Task: estimate the DFT (LDA) result for Sr₃PBr₃ in Pm-3m, no. 221 (remark: without LO-TO splitting).
Answer: maximum zone-center phonon frequency (no LO-TO splitting) 207 cm-1

Q: What does rVV10 give for BiScS₃ in R3c, no. 161 (-0.8% axial strain in the [1-100] direction)?
A: The calculated band gap Eg is 1.57 eV.

Q: What does DFT-HSE06 give for TiSTe in P6₃mc, no. 186?
A: The density of states N(E) averaged over approximately EF ± 0.2 eV is 0.313 states/eV per atom.

Task: estimate the DFT-r2SCAN result for AlAgSe₂ in R-3m, no. 166.
Answer: static relative permittivity 10.0

Task: estimate the SCAN+rVV10 result for AuBO₂ in I-42d, no. 122.
Answer: density of states N(E) averaged over approximately EF ± 0.2 eV 0.402 states/eV per atom

Task: estimate the DFT-HSE06 result for ScSrSb in I4/mmm, no. 139.
Answer: formation enthalpy -0.91 eV per atom

Task: estimate the DFT (LDA) result for SnSb₂Te₄ in R-3m, no. 166.
Answer: lowest zone-center optical phonon frequency (negative if imaginary) 39.69 cm-1

Q: What does DFT-HSE06 give for HgLiRbTe in F-43m, no. 216?
A: The calculated lowest direct bandgap is 1.934 eV.

Task: estimate the DFT-r2SCAN result for AuAg₃Se₂ in R32, no. 155.
Answer: hole effective mass mh* harmonically averaged over directions 0.803 mₑ

Task: estimate the DFT-HSE06 result for Al₃B₂P₃As₂ in R3m, no. 160 (under biaxial strain of +1.5% in the (0001) plane).
Answer: calculated lowest direct bandgap 1.275 eV, energy relative to the unstrained structure 5.084 meV per atom and ⟨σ∥⟩ (tension positive) 2.995 GPa

Task: estimate the DFT-PBEsol result for ZrTi₅ in P-62m, no. 189 (at the lattice parameters of Ti₅Ta).
Answer: density of states N(E) averaged over approximately EF ± 0.2 eV 1.108 states/eV per atom

Task: estimate the DFT-HSE06 result for GaAg₂BO₄ in I-4, no. 82.
Answer: unit-cell edge length a 4.895 angstrom, c-axis lattice parameter 7.547 angstrom, density ρ 6.617 g/cm^3, average distance from each atom to its closest neighbor 1.759 angstrom, shortest Ag–X distance (X in the first shell) 2.357 angstrom and distance from silver to the furthest atom in its first coordination sphere 2.445 angstrom

Q: What does DFT-PBEsol give for K2CdSnS4 in C2?
A: The conduction-band effective mass is 0.34 mₑ.

Q: What does PET-MAD-S 1.6+D3(BJ) (machine-learned potential) give for PoTeSe₄ in P2/m, no. 10 (+1.8% shear, axes [100] and [010])?
A: The energy relative to the unstrained structure is 0.645 meV per atom and the shear stress σs is 0.396 GPa.

Task: estimate the DFT-PBEsol result for Cd₃Be₃S₅Se in P3m1, no. 156.
Answer: calculated band gap Eg 1.31 eV

Task: estimate the DFT-r2SCAN result for In₂CdO₄ in P-42m, no. 111.
Answer: calculated band gap Eg 1.16 eV

Q: What does DFT-HSE06 give for Pt₂PdFe in P4/mmm, no. 123 (+1.5% axial strain in the [110] direction)?
A: The calculated band gap Eg is 0.00 eV.

Q: What does PET-OMAD-S (machine-learned potential) give for NiTi₂ in I4/mmm, no. 139 (under biaxial strain of +1.2% in the (001) plane)?
A: The volume is 14.2 A^3/atom.
As measured, unstrained NiTi2 (Fd-3m) has a volume of 15.11 Å³/atom (diffraction).

Task: estimate the PBEsol+DMFT result for rock-salt VN in Fm-3m, no. 225.
Answer: maximum PM-phase persistent d-shell moment 0.338 μB, largest unscreened (instantaneous) d-shell local moment 1.760 μB and quasiparticle mass enhancement factor m*/mb 1.497

Q: What does EAM (force field) give for AlCu₂Ag in P-6m2, no. 187 (remark: without LO-TO splitting)?
A: The maximum zone-center phonon frequency (no LO-TO splitting) is 266 cm-1.

Q: What does rVV10 give for MgZn4Se4Te in Imm2?
A: The conduction-band effective mass is 0.09 mₑ.

Q: What does LAK give for TiFeCuIn in F-43m (remark: not the ground state; doubtful)?
A: The formation enthalpy is -0.01 eV per atom.

Q: What does vdW-DF3-opt1 give for Au3SF2 in Immm (+1.6% uniaxial strain along [100])?
A: The calculated band gap Eg is 0.00 eV.

Task: estimate the MS-B86bl result for ZrTa2Al4 in I4/mmm (remark: doubtful: the average over energy may be far from the value at the Fermi level itself, and can even change the other way).
Answer: density of states N(E) averaged over approximately EF ± 0.2 eV 0.322 states/eV per atom